Calculated properties

CsTaB₂O₆ (No. 8) by r²SCANh → calculated direct gap E_g^dir 5.16 eV, density 4.92 g/cm³
Li-Sn compound LiSn (No. 51) by r2SCAN → volume 20.6 Å³ per atom [measured: LiSn (P2/m): volume = 20.53 Å³/atom (diffraction)]
strontium iodide (No. 60) by r²SCAN+rVV10 → total magnetic moment per atom 0.00 Bohr magnetons per atom
PdH (F-43m) by r2SCAN → density 9.59 g/cm³, atomization energy per atom 3.33 eV atom⁻¹, N(E_F) 0.22 per eV per atom [measured: PdH (Fm-3m): cohesive energy = 3.29 eV per atom]
Ca-Cd-Pb compound CaCdPb₂ (No. 123), wavelength: 633, thickness: 10 by PBEsol, from the optical spectrum → Drude plasma frequency 7.09 eV
CsHfF5 (P1) by r2SCAN → volume 16.6 Å³ per atom
barium antimonide (Ba₂Sb) (No. 139) by r²SCAN+rVV10, for the best-conducting or the mean polarisation (remark: above a zero of ε1 at 0.91 eV that is too damped to count) → first plasmon energy E_p (best-conducting or mean polarisation) 9.01 eV
PbCeV2O8 (I-4m2) by r2SCAN → static k value 26.6
silver cadmium indium selenide (AgCd₂InSe₄) (No. 31) by r²SCAN+rVV10 → effective mass of electrons 0.09 m_0
rubidium tantalum molybdenum oxide (RbTaMoO₆) (No. 1) by r²SCAN, of the electrons alone, at long wavelengths → refractive index (RI) 2.088, birefringence Δn 0.073
calcium tantalum nitride (CaTaN₂) (No. 166) by r2SCAN → minimum plasma energy over polarizations 3.94 eV, integrated solar absorptance A_sol of an optically flat surface 50 %, plasmonic quality factor −ε_1/ε_2 at 633 nm 0.00, reflectance at 633 nm 24 %, daylight transmittance at a film thickness of 10 nm 57 %, variation of reflectance R with polarisation at 633 nm 14 points
SbAsO3 (P21) by derived from perturbation theory for the dielectric response (r²SCAN) → in-plane birefringence Δn 0.084
zinc thioaluminate (No. 82) by PBEsol → enthalpy of formation -1.01 eV atom⁻¹
I-copper tungsten selenide by the Wannier-Mott model (on r²SCAN's masses and permittivity) → exciton radius in the hydrogenic Wannier-Mott model 6.4 Å, exciton binding energy E_b (Wannier–Mott model) 0.172 eV
Ti-Tc compound TiTc₃ (No. 225) by PBE → volume 14.7 Å³ per atom
antifluorite sodium telluride by r²SCAN+rVV10 → total magnetic moment per atom 0.00 Bohr magnetons per atom